DFT results

When SnHgSe2 [P63mc] is calculated with DFT (LDA), the volume is 27.5 Å3/atom.
When BaI2 (Pnma) is measured, the volume is 42.18 Å³/atom (diffraction). When BaI2 [P-62m] is calculated with AM05, the volume is 41.5 Å3/atom.
When Cu2MnZrS4 [Fmm2] is calculated with DFT-r2SCAN, the volume is 20.3 Å3/atom.
We ran DFT-PBEsol on VIrGe [F-43m, #216] and found that its volume is 16.0 Å3/atom.
When Mg2Cd2Zn2Se3S3 [P1, #1] is calculated with DFT-r2SCAN, the volume is 24.1 Å3/atom.
We ran EAM (force field) on AgCu8 [I4/mmm, #139] (ε_biax = +1.6% in the (001) plane) and found that its volume is 12.5 Å3/atom.
When MgSc3Fe2 [P4/mmm, #123] is calculated with DFT-r2SCAN (remark: doubtful: the cells may be in different spin or electronic states, so their differences needn't come from the stated change), the volume is 17.8 Å3/atom.
We ran WC on LiIrS2 [R-3m, #166] and found that its volume is 15.8 Å3/atom.
We ran DFT-r2SCAN on Cs2SnBr3ClI2 [Fmm2] and found that its volume is 39.4 Å3/atom.
When P2SSe2 [C2/m, #12] is calculated with r2SCAN+D3(BJ), the volume is 22.0 Å3/atom.
We ran rev-vdW-DF2 on 1T-HfSe2 [P-3m1, #164] and found that its volume is 24.8 Å3/atom.
When Al2B3N5 [Imm2, #44] (ε_biax = +1% in the (001) plane) is calculated with DFT-PBEsol, the volume is 7.7 Å3/atom.
When Cs2SrSn2Se3S [Cm] is calculated with DFT-PBEsol, the volume is 33.2 Å3/atom.
When Ti3TaNb2Mo3Al3 [Cmm2] is calculated with DFT-r2SCAN, the volume is 16.4 Å3/atom.
We ran DFT-r2SCAN on Y2OSeF2 [R-3m, #166] and found that its volume is 15.6 Å3/atom.
When Ti3Pt4 [I4/mmm] (-1.6% uniaxial strain along [100]) is calculated with HSEsol, the volume is 15.4 Å3/atom.
When WNb6Pd [I4/mmm, #139] is calculated with r2SCAN+rVV10, the volume is 17.2 Å3/atom.
We ran vdW-DF2 on NbCdI4 [C2/m, #12] (remark: doubtful: the cells may be in different spin or electronic states, so their differences needn't come from the stated change) and found that its volume is 40.1 Å3/atom.
Measurements on NiTe2 (P-3m1) find a volume of 22.94 Å³/atom (diffraction). We ran DFT-r2SCAN on CdI2-type NiTe2 and found that its volume is 23.2 Å3/atom.
We ran DFT-r2SCAN on Ga5Al2SbAs6 [R3m, #160] and found that its volume is 23.6 Å3/atom.
We ran PET-OMat-S (machine-learned potential) on Ti3Mo5 [Amm2, #38] and found that its volume is 15.9 Å3/atom.
When Nb2PtCu [C2/m, #12] is calculated with HISS, the volume is 15.4 Å3/atom.
When K2ZnO2 [I4/mmm, #139] is calculated with DFT (LDA), the volume is 18.0 Å3/atom.
When TaVPd2Si4 [P4/mmm, #123] is calculated with N12, the volume is 13.8 Å3/atom.